Calculated properties

We ran PBEsol on In2AlSb3 [#44] and found that its ρ is 5.262 g/cm³, its average nearest-neighbour interatomic distance is 2.720 Å, its lattice constant a is 4.529 Å, its unit cell dimension b is 13.56 Å, its unit cell dimension c is 6.390 Å and its ⟨dNN⟩ (In site, 4-fold coordination) is 2.816 Å.

We ran MACE-MPA-0+D3(BJ) (machine-learned potential) on Ba2AlTaO6 [Fm-3m] (remark: without LO-TO splitting) and found that its highest Γ-point phonon frequency is 762 cm⁻¹.

When ZrSiC2 [#186] is calculated with PET-MAD-S 1.6 (machine-learned potential), the K0 is 158 GPa.

We ran PBEsol on Cu2CrO4 [#15] (remark: doubtful: it relaxed to a cell whose proportions differ from the given one's by over 8%) and found that its cell volume per atom is 10 Å³ per atom.

When Te-I is calculated with LDA, the K0 is 40 GPa. When it is measured, the bulk modulus is 23 GPa (measurement temperature between 1 and 300 K).

When face-centered cubic Co is calculated with revPBE, the electronic density of states near the Fermi level (within about 0.2 eV) is 1.182 states/eV per atom, the average electron speed at the Fermi level is 3.719 10⁵ m/s, the spin polarisation near the Fermi level is -74.31 %, the polycrystalline shear modulus in the Voigt-Reuss-Hill approximation is 96.82 GPa, the VRH Young's modulus is 249.3 GPa and the C11 is 272.1 GPa. When it is measured, the Young's modulus is 199.7 GPa (β (fcc), 298 K) and the C11 is 225 GPa (298 K). When Co (ε, hexagonal, P63/mmc) is measured, the shear modulus is 76 GPa.

We ran r2SCAN+rVV10 on Ba2ZrPbO6 [Fm-3m] (+0.75% biaxial strain in the (111) plane) and found that its electron band mass is 0.37 mₑ.

We ran SCAN on Mn [Im-3m] (at 9 GPa) and found that its electronic density of states near the Fermi level (within about 0.2 eV) is 1.597 states/eV per atom, its average electron speed at the Fermi level is 3.133 10⁵ m/s, its spin polarisation near the Fermi level is 54.17 % and its highest spin magnetic moment among all atomic sites is 0.835 Bohr magnetons. Experimentally, Mn (γ) at ambient pressure has an ordered moment of 2.3 μB (for Mn, antiferromagnetic state).

We ran PBEsol on Mn2Co5Ni [P4/mmm] (remark: doubtful) and found that its ρ is 9.524 g/cm³, its average nearest-neighbour interatomic distance is 2.399 Å, its lattice constant a is 2.421 Å, its unit cell dimension c is 13.78 Å and its ⟨dNN⟩ (Mn site, 12-fold coordination) is 2.410 Å.

We ran PBE on a sheet of ZnHgBr4 (+2.4% biaxial strain in its plane) and found that its mh* (harmonic average over directions) is 1.006 mₑ, its E(ε) − E(0) is 6.220 meV per atom and its average in-plane stress (tensile positive) is 0.880 N/m.

We ran r²SCAN on TaWO4 [Cmmm] and found that its cell volume per atom is 11 Å³ per atom.

When Al7InN4P4 [#8] (+1% biaxial strain in the (010) plane) is calculated with PBE (remark: doubtful: the gap is so narrow that the bands may be inverted), the mh* (harmonic average over directions) is 0.435 mₑ.

We ran PBEsol on tetragonal perovskite SrTaNO2 (+4.5% biaxial strain in the (100) plane) and found that its electron band mass is 0.45 mₑ.

When Al7PAs5Sb [R3m] is calculated with TPSS, the calculated bandgap energy is 0.4 eV.

We ran r²SCAN on Ti6AlSiC4 [#187] (+3% biaxial strain in the (0001) plane) and found that its cell volume per atom is 13 Å³ per atom.

When Ga3Sb2P5 [#160] is calculated with PBEsol (remark: doubtful: it includes the strain energy of another functional's geometry), the enthalpy of formation is -0.1 eV atom⁻¹.